Simulation summary

When Ir₈AgAu [P2/m] is calculated with GGA-PBEsol, the Debye temperature (elastic) is 356.8 K.
We ran GGA-PBEsol on MgMnTeO₆ [P312] (remark: not the ground state) and found that its orientationally averaged effective hole mass (harmonic average) is 2.996 m₀, its VRH shear modulus G is 71.31 GPa, its aggregate Young's modulus Y (VRH) is 181.0 GPa, its elastic tensor component C11 is 301.2 GPa, its elastic tensor component C12 is 117.8 GPa and its elastic tensor component C13 is 65.67 GPa.
We ran rVV10 on C₂₀H₁₈ [C2] (ε_biax = +3.6% in the (001) plane) and found that its atomic volume is 8.9 Å3/atom. As measured, unstrained C20H18 (C2) has a volume of 9.16 Å³/atom (130 K, diffraction).
When Y5Cu4Ga [P4/mmm] (+2.4% uniaxial strain along [001]) is calculated with vdW-DF3-opt1, the N(E) within ~0.2 eV of E_F is 0.663 states/eV per atom.
When Al3N2As [Cmc21] is calculated with r²SCAN, the effective mass of electrons is 0.35 m₀.
When C20H8S2 [P21/c] (at 1.5 GPa) is calculated with DD-r²SCANH, the theoretical bandgap energy is 2.87 eV.
When triuranium silicide [I4/mcm] (ε_biax = +3.6% in the (100) plane) is calculated with r²SCAN, the atomic volume is 19.9 Å3/atom. In experiments on unstrained U3Si (I4/mcm), the volume is 19.77 Å³/atom (diffraction).
We ran BEEF-vdW on CoNi₃Sn₂ [P3̄m1] (ε_biax = -3.6% in the (0001) plane) and found that its N(E) within ~0.2 eV of E_F is 0.642 states/eV per atom.